Computed values

When Ag3HfCl7 (space group Cm, No. 8) is calculated with HSE06, the calculated lowest direct band-gap energy E_dir is 4.164 eV. In experiments on unstrained CaF2 (Fm-3m), the smallest direct gap is 12.1 eV (far-UV reflectance). When fluorite CaF2 (-0.5% [111] uniaxial strain) is calculated with DD-r2SCANH, the calculated lowest direct band-gap energy E_dir is 12.98 eV. Experiment gives MgAl2S4 (Pnma) an optical gap of 4.33 eV (at 13 K, by optical absorption, on a single crystal). We ran vdW-DF3-opt2 on MgAl2S4 (space group R-3m, No. 166) and found that its calculated lowest direct band-gap energy E_dir is 2.008 eV. When Te2I (space group C2/m, No. 12) is calculated with MVS, the calculated lowest direct band-gap energy E_dir is 1.425 eV. We ran vdW-DF3-opt1 on CsKOsO4 (space group I-4, No. 82) and found that its calculated lowest direct band-gap energy E_dir is 1.651 eV. We ran TASK on Na2Ba2UO2S4 (space group P-1) (+3.6% uniaxial strain along [001], other dimensions held) and found that its calculated lowest direct band-gap energy E_dir is 1.811 eV. When Be3CdHg3S7 (space group R3m) is calculated with r²SCAN, the calculated lowest direct band-gap energy E_dir is 0.613 eV. When ordered Sn0.2Si0.8 (space group Imm2, No. 44) is calculated with r²SCAN, the calculated lowest direct band-gap energy E_dir is 0.286 eV. When unstrained SrCuSF (P4/nmm) is measured, the band gap is 3.1 eV. When SrCuSF (space group P4/nmm, No. 129) ([001] axis strained by -3.6%, remaining dimensions unchanged) is calculated with M08-SO, the calculated lowest direct band-gap energy E_dir is 5.604 eV and the median photon energy of the optical transitions is 10.74 eV. When BaLuLiTe3 (space group P2_1/m, No. 11) is calculated with WC, the calculated lowest direct band-gap energy E_dir is 0.876 eV. We ran SCAN0 on Al2Ga2PAs3 (space group F-43m, No. 216) and found that its calculated lowest direct band-gap energy E_dir is 2.826 eV. We ran LDA on MgGa2HfO6 (space group R3, No. 146) (+1.5% [0001] uniaxial strain) and found that its calculated lowest direct band-gap energy E_dir is 3.496 eV.